DFT results

At the SCAN level, Sn2NiPdAg4 [P-4m2] (+4.5% shear deformation between [001] and [110]) (remark: doubtful) shows a total DOS at the Fermi energy of 0.397 states/eV per atom.
According to PET-OMAD-S (machine-learned potential), AlTlNP [R3m] has an atomic volume of 17.1 Å³ per atom.
At the HSE06 level, a sheet of moly disulfide shows an electron affinity (EA) of 4.00 eV.
At the r2SCAN level, Cd2Hg2S3Se [P3m1] (in the unit cell of Hg2Zn2S3Se) shows a theoretical min. direct gap of 0.315 eV.
According to MACE-MPA-0 (machine-learned potential), IrTi3Si4 [Pm] ((001) plane strained biaxially by -1%) has an atomic volume of 14.2 Å³ per atom.
At the PET-MAD-S 1.6 (machine-learned potential) level, TaNbN2 [Pmm2] shows an arithmetic mean of the Voigt and Reuss shear moduli of 214.6 GPa, an E_Hill of 510.7 GPa, a Poisson's ratio (Voigt–Reuss–Hill average) of 0.190, a polycrystalline P-wave velocity of 6.965 km s⁻¹, a polycrystalline shear wave velocity of 4.308 km s⁻¹ and an elastic Debye temperature θD of 639.1 K.
According to PBEsol, PbZrBa2O6 [I4/m] ((001) plane strained biaxially by +0.8%) (remark: without LO-TO splitting) has a highest Γ-point phonon frequency of 714 1/cm.
At the PBEsol level, Ga2Al2P3As [Pm] shows a reciprocal of the direction-averaged inverse hole effective mass of 0.227 m₀.
Experiment gives Pd (Fm-3m) a C11 of 227.1 GPa (fcc, 298 K), a C12 of 177.1 GPa (single crystal, 293 K, ultrasonic), a Poisson's ratio of 0.39 (296 K, annealed) and a longitudinal speed of sound of 4540 m/s (fcc, 293 K). According to PBE, fcc palladium (remark: doubtful) has an elastic stiffness c11 of 200.3 GPa, an elastic stiffness c12 of 151.7 GPa, a Poisson's ratio (Voigt–Reuss–Hill average) of 0.381 and a polycrystalline P-wave velocity of 4.421 km s⁻¹.
Measurements on unstrained Al2O3 (corundum, R-3c) find a highest zone-centre phonon of 751 cm⁻¹ (ceramic, Raman backscattering). According to rigid-ion Morse (force field), theta-aluminum(III) oxide ((001) biaxial strain, ε∥ = +3%, ε⊥ = 0) (remark: without LO-TO splitting) has a highest Γ-point phonon frequency of 877 1/cm.
When unstrained NiCr2O4 (Fd-3m) is measured, the volume is 10.24 Å³/atom (302 K, diffraction). At the r2SCAN level, spinel nickel(II) chromite [Fd-3m] ((001) plane strained biaxially by +4.5%) shows an atomic volume of 10.4 Å³ per atom.
According to rev-vdW-DF2, GeSc2S2Te2 [R3m] has an enthalpy of formation of -0.55 eV per atom.
At the r2SCAN level, Al4PAs2Sb [R3m] (under uniaxial strain of +1% in the [0001] direction) shows a strain energy per atom of 0.996 meV/atom and an applied uniaxial stress (σ > 0 for tension) of 1.340 GPa.
At the PBE level, ZrHfO4 [P-4m2] (+2% biaxial strain in the (001) plane, other dimensions held) (remark: without LO-TO splitting) shows a highest Γ-point phonon frequency of 604 1/cm.
According to PET-MAD-S 1.6 (machine-learned potential), hcp Ag [P63/mmc] (remark: without LO-TO splitting) has a highest Γ-point phonon frequency of 161 1/cm.
At the PBEsol level, NbSi4C5 [Imm2] (at a pressure of 4 GPa) shows an atomic volume of 10.8 Å³ per atom.
According to LDA, Ni4SiGe3 [Pm] ((100) plane strained biaxially by -1.6%) has a theoretical energy band gap of 0.00 eV.
At the rigid-ion Morse (force field) level, Zn7MgO8 [Pm] ((010) biaxial strain, ε∥ = +1.6%, ε⊥ = 0) shows a strain energy per atom of 5.526 meV/atom and an average of the two in-plane principal stresses (tension taken as positive) of 4.589 GPa.
Experiment gives SnPt (P63/mmc) a volume of 19.81 Å³/atom (diffraction). At the revTPSS level, NiAs-type SnPt [P63/mmc] shows an atomic volume of 19.9 Å³ per atom.
At the optB88-vdW level, In3GaO6 [Pm] (uniaxial strain ∥ [100]: +3%, transverse dimensions constant) shows a theoretical energy band gap of 0.66 eV.
According to HSE06, SnCoNa2O4 [C2/m] ((001) plane strained biaxially by +2%) has a theoretical energy band gap of 2.91 eV.
According to PBE+D3(BJ), Al2NP [P-4m2] has an atomic volume of 14.7 Å³ per atom.
At the PBE level, NaFeMnO4 [Imma] (remark: doubtful) shows a mean density of states in a window of roughly ±0.4 eV centred on EF of 0.359 states/eV per atom.
According to HSE06, a sheet of indium(II) selenide has a theoretical min. direct gap of 2.639 eV.
According to PET-OMat-S (machine-learned potential), NbRuO4 [Cmmm] (remark: without LO-TO splitting) has a highest Γ-point phonon frequency of 644 1/cm.
According to PBEsol, BaCs [C2/m] has an atomic volume of 76.6 Å³ per atom.
According to MACE-MPA-0 (machine-learned potential), GaInY2O6 [R3] has an enthalpy of formation of -2.71 eV per atom.
According to MEAM (force field), Al2Ni [P-3m1] ((0001) plane strained biaxially by +1.5%) has a lowest optical phonon frequency at Γ (imaginary shown as negative) of 212.9 1/cm.
At the PBEsol level, Sn2Si3C5 [R3m] (+2% biaxial strain in the (10-10) plane) shows a me* of 0.32 m₀.
According to LDA, boron nitride [Fmm2] ((010) plane strained biaxially by +1.2%) has a lowest optical phonon frequency at Γ (imaginary shown as negative) of 737.4 1/cm.
According to PBEsol, Al10WNb [R-3] has an enthalpy of formation of -0.21 eV per atom.
At the GFN1-xTB (tight binding) level, AlGa5N6 [P3m1] shows an atomic volume of 12.9 Å³ per atom.